{"formula": "Y3Fe5O12", "sg": "Ia-3d", "lab value": "Debye temperature = 510 K", "xc": "HSE06", "Debye temperature [K]": 569}
{"formula": "AlB2-type CrB2", "sg": "P6/mmm", "lab value": "Debye temperature = 726 K", "xc": "HSE06", "Debye temperature [K]": 1052}
{"formula": "orthorhombic YNiGe₃", "sg": "Cmmm, #65", "lab value": "Debye temperature = 236 K (from the heat capacity, on a single crystal)", "xc": "HSE06+D3", "Debye temperature [K]": 433}
{"formula": "bcc W", "lab value": "Debye temperature = 310 K (3-layer polytype, calorimetric, Debye curve fitted where Cm = half of 3R)", "xc": "r2SCANh", "Debye temperature [K]": 401}
{"formula": "tetragonal LuNi₂B₂C", "sg": "I4/mmm, #139", "lab value": "Debye temperature = 360 K (calorimetric, specific heat)", "xc": "B3LYP", "Debye temperature [K]": 433}
{"formula": "fcc Ag", "lab value": "Debye temperature = 225 K (fcc, bulk value)", "xc": "r2SCANh", "Debye temperature [K]": 214}
{"formula": "cubic YB₆", "sg": "Pm3̄m, #221", "lab value": "Debye temperature = 570 K (diffraction, x-ray)", "xc": "HSE06", "Debye temperature [K]": 731}
{"formula": "rutile NiF₂", "lab value": "Debye temperature = 459 K (single crystal, from elastic constants)", "xc": "r2SCAN0", "Debye temperature [K]": 470}
{"formula": "tetragonal NdAlGe", "sg": "I4₁md, #109", "xc": "PBE0", "Debye temperature [K]": 369}
{"formula": "half-Heusler ZrCoSb", "lab value": "Debye temperature = 392 K (polycrystal, from elastic constants, from speeds of sound)", "xc": "B3LYP", "Debye temperature [K]": 392}
{"formula": "rock-salt RbF", "sg": "Fm-3m", "lab value": "Debye temperature = 222 K (rocksalt, from elastic constants, zero-temperature value from experimental elastic constants)", "xc": "HSEsol", "Debye temperature [K]": 231}
{"formula": "type-I clathrate Ba₄Cu₃Ge₂₀", "lab value": "Debye temperature = 283 K (clathrate, X-ray powder diffraction)", "xc": "HSE06+D3", "remark": "perhaps far from converged in the k-mesh", "Debye temperature [K]": 270}
{"formula": "TmNi2B2C", "sg": "I4/mmm", "lab value": "TmNi2B2C (phase not stated): Debye temperature = 320 K (1.5 to 400 K, calorimetric, specific heat)", "xc": "HSE06+D3", "Debye temperature [K]": 467}
{"formula": "alpha-CaF₂", "lab value": "Debye temperature = 474 K (fluorite, calorimetric)", "xc": "r²SCAN", "Debye temperature [K]": 516}
{"formula": "hexagonal Co₂Al₅", "sg": "P6₃/mmc, #194", "lab value": "Debye temperature = 601 K (single crystal, calorimetric, relaxation calorimetry)", "xc": "B3LYP", "Debye temperature [K]": 612}
{"formula": "A15 V₃Ir", "lab value": "Debye temperature = 445 K (A15)", "xc": "HSEsol", "Debye temperature [K]": 537}
{"formula": "orthorhombic CrSb₂", "sg": "Pnnm, #58", "lab value": "Debye temperature = 290 K (marcasite/loellingite type, 90 K, calorimetric, maximum of the temperature-dependent Debye temperature)", "xc": "r2SCAN0", "Debye temperature [K]": 287}
{"formula": "Ti₂GeC MAX phase", "lab value": "Debye temperature = 728 K (211 MAX phase, from elastic constants)", "xc": "PBE0", "Debye temperature [K]": 642}
{"formula": "YAB (YAl₃(BO₃)₄)", "lab value": "Debye temperature = 820 K (calorimetric, approximate value, from 1.5-25 K data, specific heat)", "xc": "r2SCANh", "Debye temperature [K]": 799}
{"formula": "spinel FeCr₂S₄", "lab value": "Debye temperature = 250 K (cubic spinel, Moessbauer Debye temperature, Moessbauer spectroscopy)", "xc": "B3LYP", "Debye temperature [K]": 422}
{"formula": "C15 HfV₂", "lab value": "Debye temperature = 190 K (calorimetric, low-temperature specific heat)", "xc": "PBE0", "Debye temperature [K]": 359}
{"formula": "orthorhombic RbC₈", "sg": "Fddd, #70", "lab value": "Debye temperature = 361.9 K (calorimetric, low-temperature calorimetry)", "xc": "r2SCANh", "Debye temperature [K]": 768}
{"formula": "Magnéli phase V₄O₇", "lab value": "Debye temperature = 729 K", "xc": "HSE06", "Debye temperature [K]": 706}
{"formula": "orthorhombic LaTe₃", "sg": "Cmcm, #63", "lab value": "Debye temperature = 180.4 K (single crystal, calorimetric, relaxation calorimetry)", "xc": "r2SCAN0", "Debye temperature [K]": 185}
{"formula": "orthorhombic LaNi₁₂B₆", "sg": "Cmc2₁, #36", "xc": "B3LYP", "Debye temperature [K]": 502}
{"formula": "orthorhombic LuNiSi₃", "sg": "Cmmm, #65", "xc": "PBE0", "Debye temperature [K]": 497}
{"formula": "chalcopyrite CdSnP2", "sg": "I-42d", "lab value": "Debye temperature = 264 K (chalcopyrite)", "xc": "r2SCANh", "Debye temperature [K]": 295}
{"formula": "cubic PdIn", "sg": "Pm3̄m, #221", "xc": "r2SCANh", "Debye temperature [K]": 244}
{"formula": "cubic LiIn", "sg": "Fd3̄m, #227", "xc": "PBE0", "Debye temperature [K]": 259}
{"formula": "half-Heusler LuPtBi", "lab value": "Debye temperature = 190 K (cubic half-Heusler, calorimetric, specific heat)", "xc": "HSE06", "Debye temperature [K]": 223}
{"formula": "zinc-blende GaP", "lab value": "Debye temperature = 444 K (from elastic constants)", "xc": "HSEsol", "Debye temperature [K]": 455}
{"formula": "NaI", "sg": "Fm-3m", "lab value": "Debye temperature = 164 K (rocksalt, calorimetric, low-temperature limit)", "xc": "HSE06+D3", "Debye temperature [K]": 182}